Simulation summary

K3AuO (#221) by DFT-PBEsol => G_H 12.66 GPa, Young's modulus (Voigt–Reuss–Hill average) 31.73 GPa, elastic stiffness constant C11 46.78 GPa, elastic stiffness constant C12 8.67 GPa, elastic stiffness constant C44 9.58 GPa
hexagonal La2O3 by GW (G0W0@PBE) => calculated energy band gap 5.40 eV [observed: band gap 6.0 eV (approximate)]
BeCdSSe (#156), (0001) in-plane biaxial strain of -3.6% by DFT-PBEsol => lowest optical phonon frequency at Γ (imaginary shown as negative) 66.47 cm-1
Zr2TaWN2 (#99) by revPBE => DOS within ~0.2 eV of E_F 0.839 states/eV per atom
half-Heusler TiIrSb (F-43m) by DFT-r2SCAN => harmonic mean of the directional hole effective masses 0.544 m_0
TiMoN (R3m) by DFT-PBEsol => ρ_0λ averaged over transport directions 11.29 10⁻¹⁶ Ω m², basal-plane ρλ 11.36 10⁻¹⁶ Ω m², out-of-plane (c-axis) ρλ product 11.16 10⁻¹⁶ Ω m², Poisson's ratio (Hill) 0.384
AlBNP (#156), (0001) in-plane biaxial strain of +0.8% by DFT-PBEsol => lowest optical phonon frequency at Γ (imaginary shown as negative) 177.0 cm-1, orientation-averaged phonon thermal conductivity at room temperature 178.9 W/m·K, κ_L perpendicular to c at room temperature 208.4 W/m·K, κ_ph ∥ c at room temperature 119.8 W/m·K, mean phonon thermal conductivity κ_ph at room temperature, excluding phonon-isotope scattering 182.8 W/m·K
Sr2SO (#123) by HSE06@PBE => calculated energy band gap 3.71 eV
Si2N2O (#36) by WC => harmonic mean of the directional hole effective masses 2.322 m_0
TaNbC2 (#187) by SevenNet-l3i5 (machine-learned potential) => lowest optical phonon frequency at Γ (imaginary shown as negative) 117.1 cm-1
K3OI (#221), pressurized to 6 GPa by DFT-PBEsol => calculated energy band gap 1.52 eV
TiSiC2 (#156), -2% uniaxial strain parallel to [0001] by DFT-PBEsol (remark: without LO-TO splitting) => highest-frequency Γ mode without LO–TO splitting 725 cm-1
Ta2Co (I4/mcm) by DFT-PBE => calculated energy band gap 0.00 eV [observed: band gap 0 eV (C16, a metal, no gap)]
rocksalt NbC (#225) by PET-OMat-S (machine-learned potential) => volume 11.4 Å^3/atom [observed: volume 11.16 Å³/atom (diffraction)]
Pd2AuAgSn (#156), lattice parameters set to Pd2AuInSn values by DFT-r2SCAN => mean nearest-neighbor separation 2.715 Å, ⟨d⟩ from the Ag site to its 8 NNs 2.891 Å
hexagonal CdS, pressurized to 6 GPa by TASK => electron band mass 0.22 m_0 [observed: CdS (P63mc) at ambient pressure: electron mass 0.2 m_e (at Γ)]
PbCN2 (#166) by DFT-PBEsol => bulk modulus 64 GPa
rhombohedral GeTe, (0001) in-plane biaxial strain of +1.6% by DFT-r2SCAN => perpendicular strain ε_⊥ along the (0001) normal -1.612 %
Ti2CGe MAX phase (P63/mmc), -0.75% uniaxial strain along [0001] by DFT-r2SCAN => DOS within ~0.2 eV of E_F 0.390 states/eV per atom, E(ε) − E(0) 0.633 meV per atom, axial stress under uniaxial loading (tensile positive) -2.043 GPa
LaRhSi3 (#107) by DFT (LDA) => formation energy from the elements -0.90 eV atom⁻¹
Au2AgSn (P-6m2) by MACE-MPA-0 (machine-learned potential) (remark: without LO-TO splitting) => highest-frequency Γ mode without LO–TO splitting 146 cm-1
ZrPd2 (I4/mmm) by PET-OMAD-S (machine-learned potential) (remark: without LO-TO splitting) => highest-frequency Γ mode without LO–TO splitting 179 cm-1
InGaN2 (P3m1), -3% biaxial strain in the (0001) plane, other dimensions held by DFT (LDA) => E(ε) − E(0) 28.38 meV per atom, mean in-plane normal stress in the tension-positive convention -12.25 GPa
Li3Al2 (#166) by PET-OMAD-S (machine-learned potential) => elastic stiffness constant C44 26.78 GPa, Poisson's ratio (Hill) 0.170, polycrystalline longitudinal sound velocity 7.164 km/s, shear sound speed (polycrystalline) 4.516 km/s, θ_D from elastic constants 588.0 K